Computed values

formula; space group; system; functional; volume [Å³/atom]; observed
cinnabar (HgS); P3221; -2% biaxial strain in the (0001) plane; PBE+D3(BJ); 23.2; unstrained HgS (P3221): volume = 23.55 Å³/atom (diffraction)